{"formula": "orthorhombic TmPdZn", "sg": "Pnma, no. 62", "xc": "r2SCAN meta-GGA", "volume [Å³ per atom]": 18.7}
{"formula": "rhombohedral KPbP", "sg": "R3m, no. 160", "xc": "r2SCAN+rVV10", "computed energy gap [eV]": 0.75}
{"formula": "tetragonal LiFePt2", "sg": "I4/mmm, no. 139", "xc": "r2SCAN meta-GGA", "highest magnetic moment on any atom [Bohr magnetons]": 3.48, "magnetic polarization J [T]": 0.90, "spin polarization ratio at the Fermi energy (absolute value) [%]": 31, "energy of the lowest non-ferromagnetic order relative to the ferromagnetic state [meV per magnetic atom]": 105.1}
{"formula": "orthorhombic Ho3Mg3PdIn2H", "sg": "Amm2, no. 38", "xc": "r2SCAN meta-GGA", "ΔHf [eV per atom]": -0.55}
{"formula": "K3RhO3", "sg": "P-1", "case": "double counting: following, kelvin: 1200", "xc": "PBEsol+DMFT at 1200 K", "magnetic-ion character at the poorer band edge in DMFT, set to 0 if gapless or if a wide band determines the gap [%]": 58}
{"formula": "orthorhombic LiSr2AuP2", "sg": "Pmma, no. 51", "xc": "HSE06 hybrid DFT", "computed smallest direct gap [eV]": 0.94}
{"formula": "tetragonal iron(III) antimonate", "sg": "P-421m, no. 113", "xc": "HSE06 hybrid DFT", "ΔHf [eV per atom]": -1.55}
{"formula": "cubic ReIr3", "sg": "Pm-3m, no. 221", "xc": "DFT (PBE)", "modulus of rigidity [GPa]": 226, "Young's modulus [GPa]": 560}
{"formula": "monoclinic CuInGaO4", "sg": "P2/m, no. 10", "xc": "r2SCAN meta-GGA", "magnetic moment per atom [μB/atom]": 0.00}
{"formula": "scheelite lanthanum niobate", "xc": "HSE06 hybrid DFT", "ΔHf [eV per atom]": -3.27}
{"formula": "orthorhombic Na2IrO4", "sg": "Pbam, no. 55", "xc": "r2SCAN+rVV10", "volumetric mass density [g/cm³]": 6.05, "energy above the convex hull of competing phases [meV per atom]": -6, "cohesive energy per atom [eV per atom]": 4.34, "D(EF) [per eV per atom]": 0.56}
{"formula": "orthorhombic Ba2Mn3As4", "sg": "Imm2, no. 44", "xc": "r2SCAN meta-GGA", "ΔHf [eV per atom]": -0.98}
{"formula": "tetragonal PbAu2Se2", "sg": "I41/amd, no. 141", "xc": "r2SCAN+rVV10", "volumetric mass density [g/cm³]": 9.88, "energy above the convex hull of competing phases [meV per atom]": 96, "cohesive energy per atom [eV per atom]": 3.43}
{"formula": "tetragonal CaMnAs", "sg": "P4/nmm, no. 129", "xc": "DFT (PBE)", "ΔHf [eV per atom]": -0.60}
{"formula": "monoclinic Ba2SmBiO6", "sg": "C2/m, no. 12", "xc": "DFT (PBE)", "volumetric mass density [g/cm³]": 7.22, "energy above the convex hull of competing phases [meV per atom]": -69}
{"formula": "hexagonal La3NbSn5", "sg": "P63/mcm, no. 193", "xc": "r2SCAN meta-GGA", "magnetic moment per atom [μB/atom]": 0.00}
{"formula": "Li2VIO7", "sg": "P-1", "xc": "r2SCAN+U", "modulus of rigidity [GPa]": 29, "Young's modulus [GPa]": 77}
{"formula": "monoclinic Si(NH3)H4", "sg": "Cm, no. 8", "xc": "r2SCAN+rVV10", "volume [Å³ per atom]": 11.3}
{"formula": "tetragonal mercury(II) metavanadate", "sg": "I4/mmm, no. 139", "experiment": "HgV2O6 (Pbca): volume = 11.69 Å³/atom (293 K, diffraction)", "xc": "r2SCAN+U", "volume [Å³ per atom]": 31.6}
{"formula": "monoclinic Sr2SiO3(CO3)", "sg": "P21, no. 4", "xc": "r2SCAN meta-GGA", "volumetric mass density [g/cm³]": 3.79, "energy above the convex hull of competing phases [meV per atom]": 49, "cohesive energy per atom [eV per atom]": 6.11}
{"formula": "tetragonal ThIr2Ge2", "sg": "I4/mmm, no. 139", "xc": "r2SCAN meta-GGA", "volume [Å³ per atom]": 18.2}
{"formula": "cubic NaMgN", "sg": "P213, no. 198", "xc": "r2SCAN meta-GGA", "volumetric mass density [g/cm³]": 2.37, "energy above the convex hull of competing phases [meV per atom]": 150, "cohesive energy per atom [eV per atom]": 2.91}
{"formula": "lorándite TlAsS2", "xc": "r2SCAN meta-GGA", "energy release (−ΔE) on reactive uptake of O2 [eV per molecule]": 3.91, "gravimetric O2 uptake in the first step [%]": 9.3}
{"formula": "triclinic RbLi2NiF6", "sg": "P-1, no. 2", "xc": "r2SCAN+U", "computed energy gap [eV]": 1.21}
{"formula": "rhombohedral Fe4Co3Ni", "sg": "R-3m, no. 166", "xc": "r2SCAN meta-GGA", "volumetric mass density [g/cm³]": 8.42, "energy above the convex hull of competing phases [meV per atom]": 92, "cohesive energy per atom [eV per atom]": 4.79, "D(EF) [per eV per atom]": 0.56}
{"formula": "double perovskite Ba2CoWO6", "xc": "constrained RPA (on PBEsol's bands without spin)", "partially screened Coulomb interaction U of the frontier d bands (cRPA) [eV]": 3.0, "intra-atomic exchange parameter J_cRPA for the frontier d states [eV]": 0.50, "cRPA U/W ratio of the frontier d bands": 1.63, "energy cost of moving an electron between two ions divided by the hopping broadening of its orbitals": 2.08}
{"formula": "monoclinic BaPd2Pb2", "sg": "C2/m, no. 12", "xc": "r2SCAN meta-GGA", "magnetic moment per atom [μB/atom]": 0.00}
{"formula": "orthorhombic Rb2Au2Ga", "sg": "Cmcm, no. 63", "xc": "r2SCAN meta-GGA", "volumetric mass density [g/cm³]": 6.33, "cohesive energy per atom [eV per atom]": 2.44, "D(EF) [per eV per atom]": 0.56}
{"formula": "tetragonal Cu2BeO3", "sg": "I-4m2, no. 119", "xc": "r2SCAN meta-GGA", "highest magnetic moment on any atom [Bohr magnetons]": 0.59}
{"formula": "monoclinic Na5Cu3Au2O10", "sg": "C2/m, no. 12", "xc": "r2SCAN+rVV10", "bulk modulus B0 [GPa]": 78}
{"formula": "tetragonal lanthanum oxychloride", "sg": "P4/nmm, no. 129", "experiment": "density = 5.41 g/cm³ (PbFCl type, X-ray density from lattice constants, X-ray diffraction)", "xc": "r2SCANh", "computed smallest direct gap [eV]": 5.48, "volumetric mass density [g/cm³]": 5.38, "energy above the convex hull of competing phases [meV per atom]": -211}
{"formula": "hexagonal Co(IO3)3", "sg": "P63, no. 173", "case": "start: r²SCAN", "xc": "G₀W₀@r2SCAN", "lowest direct QP gap from one-shot GW starting from r2SCAN [eV]": 3.08, "minimum direct gap minus fundamental gap from G0W0 on top of r2SCAN [eV]": 0.02}